cubic SrTiO$_3$ in Pm-3m, no. 221 was studied in DFT-HSE06, where its calculated largest eigenvalue gap in the neighborhood of the Fermi level equals 3.322 eV and its calculated E$_{gap}$ (HOMO-LUMO) equals 3.322 eV. In the lab, SrTiO3 (Pm-3m) shows a band gap of 3.2 eV (powder, photoelectrochemical photocurrent spectrum).

YCuS2 in P212121 was studied in OFR2, where its calculated band gap E$_g$ equals 1.18 eV.

Within DFT-HSE06, trigonal BaYPd$_2$Ga$_2$ in P-3m1, no. 164 is found to have a calculated band gap E$_g$ of 0.00 eV.

Within optPBE-vdW, a substitutional Nb impurity at the W site (NbW) in hexagonal WC (1 of 18 replaced) (remark: doubtful: it includes the strain energy of another functional's geometry) is found to have a substitution energy of -0.07 eV.

Within DFT-r2SCAN, a neutral S-site vacancy (VS) (site 1 of 2) in trigonal Zr$_3$S$_4$Se$_2$ in P-3m1, no. 164 (36-atom host supercell) (remark: doubtful: the moment doesn't fit the electron count, so bands are partly filled on this k-mesh) is found to have a total spin magnetic moment of the cell of 1.872 μB and a maximum site-projected spin moment of 0.241 μB.

Within DFT-HSE06, the (1 0 0) facet of orthorhombic Ti$_2$NbVO$_8$ in Imm2, no. 44 (9.8 Å thin film) is found to have a calculated band gap E$_g$ of 0.00 eV.

Within DFT (LDA), hexagonal Hf$_6$AlAs$_2$ in P-62m, no. 189 is found to have a calculated band gap E$_g$ of 0.00 eV.

MnIr4 in I4/m was studied in rev-vdW-DF2 (remark: not the ground state), where its D(E) averaged from about 0.2 eV below to about 0.2 eV above E$_F$ equals 1.028 states/eV per atom, its spin polarisation in the vicinity of the Fermi level equals 22.66 % and its maximum site-projected spin moment equals 2.697 μB.

Within DFT (LDA), an atomically thin sheet of rhombohedral Te$_2$Se in R3m, no. 160 (layer number N = 1) is found to have a cleavage energy of 0.30 J m-2.

Within rMGGAC, monoclinic SrHg$_2$InSb in C2/m, no. 12 is found to have a calculated band gap E$_g$ of 0.00 eV.

A substitutional S impurity at the P site (SP) in rhombohedral SrGe$_2$P$_2$ in R-3m, no. 166 (1 of 14 replaced) was studied in r²SCAN+rVV10, where its D(E) averaged from about 0.4 eV below to about 0.4 eV above E$_F$ equals 0.190 states/eV per atom.

Within vdW-DF-C09, orthorhombic WAlO$_4$ in Cmmm, no. 65 is found to have a D(E) averaged from about 0.4 eV below to about 0.4 eV above E$_F$ of 0.197 states/eV per atom.

Within DFT-r2SCAN, a substitutional Bi impurity at the As site (BiAs) (site 1 of 2) in monoclinic RuAsSe in P2$_1$, no. 4 (1 of 12 replaced) is found to have a lattice parameter a of 6.155 angstrom, a unit cell dimension b of 6.125 angstrom, a lattice parameter c of 6.242 angstrom, a mean distance between the dopant and its 4 nearest neighbours of 2.597 angstrom and a volumetric strain based on volume per atom of 1.695 %.

The (1 1 1) facet of cubic Cs$_2$NpBr$_6$ in Fm-3m, no. 225 (19.0 Å thin film) was studied in DFT-r2SCAN, where its maximum site-projected spin moment equals 3.183 μB.

Neutral antisite Ag on the In sublattice (AgIn) in hexagonal Pd$_2$Au$_3$AgIn$_3$ in P-62m, no. 189 (27-atom host supercell) was studied in DFT-r2SCAN, where its average outward relaxation of the first-neighbor shell around the defect equals -0.027 angstrom and its largest atomic shift in the host crystal equals 0.242 angstrom.

The (1 1 0) facet of tetragonal Co$_2$NiB in I-4, no. 82 (11.8 Å thin film) was studied in DFT-HSE06 (remark: doubtful: the cells may differ in a second way, such as a distortion that only some of them made, so their differences needn't come from the stated change), where its electron work function equals 4.62 eV.